Simulation summary

crystal; symmetry; system; measured; functional; result
gallium nitride GaN; #42; -; GaN (2H, P63mc): band gap 3.4 eV; HSE06@PBE; theoretical band gap 1.90 eV
strontium lead tin oxide Sr2PbSnO6; #12; -; -; DFT (PBE); electron effective mass 0.43 m_e
L12 Ni3Ge; Pm-3m; -; -; DFT (r2SCAN); mean Fermi velocity 1.689 10⁵ m/s
gallium aluminum nitride GaAl2N3; #156; -3% biaxial strain in the (0001) plane, other dimensions held; GaAl2N3 (alloy, P63mc): band gap 4.87 eV (film, optical transmittance and reflectance); PBE0@PBE; theoretical smallest direct gap 5.031 eV
zirconium tungsten titanium silicide Zr2W3Ti3Si8; #25; +1.5% uniaxial strain along [001]; -; optB88-vdW; density of states within about 0.4 eV of the Fermi level 0.591 states/eV per atom
Mo4Se4TeS3; #8; +1% uniaxial strain along [100]; -; GFN1-xTB (tight binding); electron effective mass 0.93 m_e
strontium titanium hafnium oxide SrTi2HfO6; #155; at 3 GPa; -; DFT (PBE); "density of states within about 0.2 eV of the Fermi level 0.404 states/eV per atom; spin polarisation near the Fermi level 47.33 %; largest spin moment on one atom 0.449 μB"
BeMg3S3Se; R3m; -; -; DFT (PBEsol); formation energy -1.18 eV/atom
Ga4N3Cl3; -; freestanding sheet, -2% uniaxial strain along a shortest lattice vector; -; PBE+D3(BJ); theoretical band gap 2.44 eV
NaLaHfZrO6; #216; -; -; DFT (PBE); volume 14.0 Å³/atom
intermetallic AlCu; #59; +3.6% biaxial strain in the (010) plane; -; PBE+D3(BJ); "density of states within about 0.2 eV of the Fermi level 0.277 states/eV per atom; mean Fermi velocity 8.328 10⁵ m/s; mean in-plane stress, positive in tension 3.628 GPa"
indium gallium aluminum nitride InGaAl2N4; #111; +6.75% shear strain between [110] and [001]; -; DFT (PBE); "energy relative to the unstrained cell 21.79 meV/atom; shear stress 8.552 GPa"
Ti2N2O; #36; -; -; MACE-MPA-0 (machine-learned potential); bulk modulus 70 GPa
wurtzite CdTe; #186; -; CdTe (P63mc): band gap 1.47 eV (film, UV-Vis absorption); PW91; theoretical smallest direct gap 0.615 eV
Heusler Ni2MnIn; -; -; a = 6.069 Å (cubic L2_1 austenite, powder, 300 K, XRD); DFT (PBEsol); "density 9.010 g/cm³; mean distance to the nearest neighbour 2.581 Å; lattice constant a 5.960 Å; mean distance from the In site to its 8 nearest neighbours 2.581 Å"
Mo2SSe3; -; freestanding sheet, +1.5% biaxial strain in its plane; -; rSCAN; electron effective mass 0.46 m_e